Calculated properties

Compound  Space group  Case  Theory  Result  observed
Hg3ZnS4  Cm  -  HISS+SOC  calculated Eg^dir 1.301 eV; mh* (harmonic average over directions) 0.300 m_e  -
MgPb2S2Se  P-3m1  (10-10) facet, 14.0 Å thick film  r²SCAN+rVV10  calculated Eg^dir 1.362 eV  -
Al2AsSb  P3m1  -  HSE06  calculated Eg^dir 1.160 eV  -
SnSSe  P63mc  sheet, 1 layer  rev-vdW-DF2  calculated Eg^dir 1.296 eV  -
KScSe2  R3m  (11-20) facet, 17.7 Å thick film  HSE06  calculated Eg^dir 2.499 eV  -
SrTiF6 (strontium hexafluorotitanate)  -  (110) slab, approximately 9 Å thick, indexed in the unit cell of the ordered structure  PBEsol  calculated Eg^dir 3.124 eV  -
CdZn4O5  I-4  -  HSE06  calculated Eg^dir 1.975 eV  -
BiNbO4  I41/a  (101) surface, 9.6 Å film  HSE12  calculated Eg^dir 4.817 eV  bulk BiNbO4 (P-1): band gap = 3.36 eV (powder, diffuse reflectance)